Calculated properties

Hg<sub>3</sub>Cd<sub>8</sub>MoS<sub>12</sub> (space group P1, no. 1)
functional: r2SCAN+rVV10
bulk modulus: 54 GPa

Cu<sub>2</sub>TiO<sub>3</sub> (space group C2/m, no. 12)
functional: r2SCAN+U
bulk modulus: 147 GPa

ZrTiRh (space group Amm2, no. 38)
functional: r²SCAN
bulk modulus: 148 GPa

ScH<sub>2</sub>Br (space group Pca2<sub>1</sub>, no. 29)
functional: r²SCAN
bulk modulus: 25 GPa

Na<sub>4</sub>Rh<sub>2</sub>As<sub>4</sub>H (space group P4/mnc, no. 128)
functional: r2SCAN+rVV10
bulk modulus: 78 GPa

MgFe<sub>2</sub>Ir<sub>4</sub>Al (space group P4/mmm, no. 123)
functional: r²SCAN
bulk modulus: 232 GPa

Th<sub>2</sub>Ge<sub>3</sub>Te (space group Ama2, no. 40)
functional: r²SCAN
bulk modulus: 82 GPa

thulium nickel phosphide (TmNi₄P₂) (space group P4₂/mnm)
functional: r²SCAN
bulk modulus: 188 GPa

beta-NaFeO2-type magnesium tin nitride
functional: r2SCAN+rVV10
bulk modulus: 135 GPa

Al<sub>15</sub>VTe<sub>8</sub>S<sub>16</sub> (space group Pc, no. 7)
functional: r2SCAN+rVV10
bulk modulus: 32 GPa

Ti<sub>2</sub>Sn (space group P6<sub>3</sub>/mmc, no. 194)
functional: r²SCAN
bulk modulus: 122 GPa

B<sub>2</sub>AsP (space group P3m1, no. 156)
functional: r²SCAN
bulk modulus: 155 GPa

Ta4GeC3 (space group R-3m)
functional: r²SCAN
bulk modulus: 270 GPa

NaLiSc<sub>2</sub>Te<sub>4</sub> (space group R-3m, no. 166)
functional: r2SCAN+rVV10
bulk modulus: 38 GPa

Mg<sub>2</sub>VO<sub>4</sub> (space group I4<sub>1</sub>/amd, no. 141)
functional: r2SCAN+U
bulk modulus: 169 GPa

AlHfTe<sub>2</sub> (space group P-3m1, no. 164)
functional: r²SCAN
bulk modulus: 31 GPa

Mn<sub>8</sub>Ir<sub>9</sub>Au<sub>5</sub>Al<sub>4</sub> (space group Cmmm, no. 65)
functional: r²SCAN
bulk modulus: 181 GPa

Na<sub>2</sub>AgSb (space group Cmcm, no. 63)
functional: r²SCAN
bulk modulus: 27 GPa

Ca<sub>4</sub>Hf<sub>3</sub>Ta<sub>2</sub>N<sub>10</sub> (space group C2/m, no. 12)
functional: r²SCAN
bulk modulus: 174 GPa

PbLa<sub>3</sub>Sb<sub>4</sub>Se<sub>4</sub>S<sub>8</sub> (space group P1, no. 1)
functional: r2SCAN+rVV10
bulk modulus: 42 GPa

MoCuCd6As16 (space group I222)
functional: r2SCAN+rVV10
bulk modulus: 53 GPa

Cs<sub>5</sub>RbPtTe<sub>2</sub> (space group Amm2, no. 38)
functional: r2SCAN+rVV10
bulk modulus: 15 GPa

RuIrSiP (space group P2<sub>1</sub>/c, no. 14)
functional: r²SCAN
bulk modulus: 231 GPa

CrOCl (chromium(III) oxychloride) (space group Pmmn, no. 59)
functional: r2SCAN+U+rVV10
bulk modulus: 50 GPa
experiment: bulk modulus 29 GPa (orthorhombic FeOCl-type layered ambient phase, single crystal, single-crystal x-ray diffraction in diamond anvil cell)